{"formula": "C54 TiGe2", "sg": "Fddd", "xc": "PET-OMat-S (machine-learned potential)", "ΔEf [eV per atom]": -0.43}
{"formula": "B20 manganese monosilicide", "xc": "LDA", "ΔEf [eV per atom]": -0.57, "expt.": "formation enthalpy -58.8 kJ/mol, or -0.305 eV/atom (298 K)"}
{"formula": "In3PAs2", "sg": "P6_3mc, No. 186", "xc": "GGA-PBEsol", "ΔEf [eV per atom]": -0.18}
{"formula": "BaAl2HfO6", "sg": "I-42m, No. 121", "xc": "revTPSS", "ΔEf [eV per atom]": -2.99}
{"formula": "LaIr5", "sg": "P6/mmm, No. 191", "xc": "revTPSS", "ΔEf [eV per atom]": -0.19}
{"formula": "ordered W0.5Mo0.5S2", "sg": "P2/m, No. 10", "xc": "LDA", "ΔEf [eV per atom]": -0.86}
{"formula": "NiPt", "sg": "P2, No. 3", "xc": "GGA-PBE", "ΔEf [eV per atom]": -0.06, "expt.": "NiPt (P4/mmm): formation enthalpy -19 kJ/mol (298 K, calorimetry)"}
{"formula": "Hf3Mo3C2N4", "sg": "P-3m1, No. 164", "xc": "r²SCAN+rVV10+SOC", "remark": "doubtful: it includes the strain energy of another functional's geometry", "ΔEf [eV per atom]": -0.60}
{"formula": "W2Re2S7Se", "sg": "P3m1, No. 156", "xc": "PBE+rVV10L", "remark": "doubtful: it includes the strain energy of another functional's geometry", "ΔEf [eV per atom]": -0.58}
{"formula": "B2NAs", "sg": "P-6m2, No. 187", "xc": "LDA+SOC", "ΔEf [eV per atom]": 0.61}
{"formula": "Pd3Ni4", "sg": "R3m, No. 160", "case": "ferromagnetic order", "xc": "LDA", "remark": "doubtful: it includes the strain energy of another functional's geometry", "ΔEf [eV per atom]": 0.10}
{"formula": "MnNiCl4", "sg": "Cmmm", "xc": "vdW-DF-C09", "remark": "doubtful: it includes the strain energy of another functional's geometry", "ΔEf [eV per atom]": -0.98}
{"formula": "GaPt7", "sg": "Fm-3m, No. 225", "xc": "PET-OMat-S (machine-learned potential)", "ΔEf [eV per atom]": -0.22}
{"formula": "Ag6InSn", "sg": "P4/mmm, No. 123", "xc": "GGA-PBEsol", "ΔEf [eV per atom]": -0.04}
{"formula": "Hg7ZnSe3Te5", "sg": "R3m, No. 160", "xc": "PET-OMAD-S (machine-learned potential)", "ΔEf [eV per atom]": -0.18}
{"formula": "HfSSe", "sg": "P-3m1", "case": "P-3m1 order with 38% unlike pairs", "xc": "PBE+D3(BJ)", "ΔEf [eV per atom]": -1.52}